{"compound": "antiperovskite Sr3SnO", "space_group": "Pm-3m", "system": "(001) biaxial strain, ε = +1.2%", "method": "DFT-LDA", "lowest optical phonon at the zone centre (negative if imaginary) [cm⁻¹]": 81.50}
{"compound": "CsGeO6I", "space_group": "P312", "system": "lattice fixed to that of RbGeO6I", "method": "DFT (PBEsol)", "lowest optical phonon at the zone centre (negative if imaginary) [cm⁻¹]": 74.04, "mean electronic relative permittivity": 3.283, "long-wavelength refractive index (mean over directions)": 1.812, "birefringence (extraordinary less ordinary index)": -0.196}
{"compound": "SrAgIn2Sn", "space_group": "I4mm", "method": "r2SCAN meta-GGA", "resistivity from phonons at 300 K (in the basal plane) [μΩ cm]": 11.67, "resistivity from phonons at 300 K (along c) [μΩ cm]": 65.51, "electron-phonon coupling constant λ": 0.237, "electrons' mean free path at 300 K [nm]": 19.59}
{"compound": "copper indium fluoride Cu5InF8", "space_group": "I-4", "method": "DFT (PBEsol)", "density [g/cm³]": 5.471}
{"compound": "Ca2SbN3", "space_group": "C2/c", "method": "DFT-LDA", "remark": "doubtful: it includes the strain energy of another functional's geometry", "formation energy [eV/atom]": -0.97}
{"compound": "NiAs-type RhBi", "method": "PET-OMAD-S (machine-learned potential)", "bulk modulus [GPa]": 126}
{"compound": "intermetallic V3Fe5", "space_group": "R32", "system": "lattice fixed to that of Mn3Fe5", "method": "r2SCAN meta-GGA", "remark": "doubtful", "mean distance to the nearest neighbour [Å]": 2.415, "mean distance from the V site to its 14 nearest neighbours [Å]": 2.754}
{"compound": "TaRu2RhAl2", "space_group": "P4mm", "method": "DFT (PBEsol)", "remark": "doubtful", "resistivity times mean free path, ρλ (along c) [10⁻¹⁶ Ω m²]": 58.65}
{"compound": "HfSSe", "space_group": "P3m1", "method": "r2SCAN meta-GGA", "remark": "doubtful: it includes the strain energy of another functional's geometry", "formation energy [eV/atom]": -1.46}
{"compound": "ZnSe", "space_group": "P42/mnm", "method": "rSCAN", "volume [Å³/atom]": 23.9, "experiment": "ZnSe (F-43m): volume 22.55 Å³/atom (diffraction)"}
{"compound": "In3Al2P3Sb2", "space_group": "R3m", "method": "r2SCAN+D3(BJ)-ATM+SOC", "remark": "doubtful: it includes the strain energy of another functional's geometry", "formation energy [eV/atom]": -0.30}
{"compound": "platinum zinc germanide Pt2Zn2Ge", "space_group": "P-3m1", "method": "SevenNet-0 (machine-learned potential)", "formation energy [eV/atom]": -0.46}
{"compound": "Ca3CdO4", "space_group": "Pmmm", "system": "-1% biaxial strain in the (001) plane", "method": "DFT (PBEsol)", "volume [Å³/atom]": 13.2}
{"compound": "intermetallic Zr2ZnIn", "space_group": "Pmmm", "method": "HISS", "remark": "without LO-TO splitting", "highest zone-center phonon frequency [cm-1]": 216}
{"compound": "V3P", "space_group": "Pm-3n", "method": "MS1", "remark": "doubtful: the average over energy may be far from the value at the Fermi level itself, and can even change the other way", "density of states within about 0.2 eV of the Fermi level [states/eV per atom]": 0.579}
{"compound": "intermetallic TaMo5", "space_group": "P2/m", "method": "rVV10", "density of states within about 0.4 eV of the Fermi level [states/eV per atom]": 0.533}
{"compound": "intermetallic RhCdIn", "space_group": "Imma", "method": "DFT (PBEsol)", "longitudinal speed of sound in a polycrystal [km/s]": 4.433, "transverse speed of sound in a polycrystal [km/s]": 2.366, "elastic Debye temperature [K]": 287.5}
{"compound": "CoCuGa2", "space_group": "I-4m2", "method": "DFT-LDA", "density of states within about 0.2 eV of the Fermi level [states/eV per atom]": 0.353, "mean Fermi velocity [10⁵ m/s]": 5.142}
{"compound": "Rb3SeF", "space_group": "Pm-3m", "method": "HSE06 hybrid DFT", "density [g/cm³]": 3.715, "mean distance to the nearest neighbour [Å]": 2.929, "lattice constant a [Å]": 5.410, "mean distance from the Rb site to its 2 nearest neighbours [Å]": 2.705}
{"compound": "copper nickel oxide CuNiO2", "space_group": "Pmmm", "method": "r2SCAN meta-GGA", "remark": "doubtful", "highest zone-centre vibration of the computed cell [cm⁻¹]": 499.2}
{"compound": "Li2In2S3Se", "space_group": "C2", "method": "r2SCAN+SOC", "volume [Å³/atom]": 23.6}
{"compound": "Ge3Si6C", "space_group": "Cm", "system": "+3% uniaxial deformation along [001]", "method": "r2SCAN+rVV10", "energy relative to the unstrained cell [meV/atom]": 10.71, "uniaxial stress, positive in tension [GPa]": 6.071}
{"compound": "magnesium zinc selenide MgZnSe2", "space_group": "R3m", "system": "(0001) biaxial strain, ε = +3%", "method": "DFT (PBEsol)", "lowest optical phonon at the zone centre (negative if imaginary) [cm⁻¹]": 51.52, "mean lattice thermal conductivity at 300 K [W/(m K)]": 8.623, "lattice thermal conductivity across the c axis at 300 K [W/(m K)]": 9.105, "lattice thermal conductivity along the c axis at 300 K [W/(m K)]": 7.659, "mean lattice thermal conductivity at 300 K with a single isotope of each element [W/(m K)]": 8.984}
{"compound": "titanium hafnium niobium carbide Ti2HfNbC4", "space_group": "P4mm", "method": "DFT (PBEsol)", "bulk modulus [GPa]": 273}
{"compound": "intermetallic Mo5CuAl2", "space_group": "P-4m2", "method": "HISS", "density of states within about 0.2 eV of the Fermi level [states/eV per atom]": 0.447}
{"compound": "intermetallic WAl", "space_group": "P4/mmm", "method": "SCAN", "density of states within about 0.2 eV of the Fermi level [states/eV per atom]": 0.474, "mean Fermi velocity [10⁵ m/s]": 8.467}
{"compound": "intermetallic LaCa", "space_group": "R-3m", "method": "SOGGA11", "density of states within about 0.2 eV of the Fermi level [states/eV per atom]": 1.934, "mean Fermi velocity [10⁵ m/s]": 2.480, "Drude plasma energy (mean over directions) [eV]": 3.484, "Drude plasma energy (in the basal plane) [eV]": 3.591, "Drude plasma energy (along c) [eV]": 3.259, "resistivity times mean free path, ρλ (mean over directions) [10⁻¹⁶ Ω m²]": 12.18}
{"compound": "cadmium zinc telluride CdZn2Te3", "space_group": "P31m", "method": "r2SCAN meta-GGA", "hole mass (harmonic mean over directions) [m_e]": 0.267}
{"compound": "lithium lanthanum aluminum oxide Li2LaAlO4", "space_group": "I-42m", "method": "r2SCAN+D3(BJ)", "mean electron effective mass [m_e]": 1.01}
{"compound": "intermetallic Sr2CuGa3", "space_group": "Pmm2", "method": "PET-OMAD-S (machine-learned potential)", "formation energy [eV/atom]": -0.39}
{"compound": "niobium boride Nb3B4", "space_group": "Immm", "system": "-2.4% biaxial (100) strain at constant perpendicular cell length", "method": "DFT (PBEsol)", "lowest optical phonon at the zone centre (negative if imaginary) [cm⁻¹]": 210.0}
{"compound": "BaPtF6 (barium hexafluoridoplatinate(IV))", "space_group": "R-3m", "method": "revTPSS", "calculated band gap [eV]": 2.78}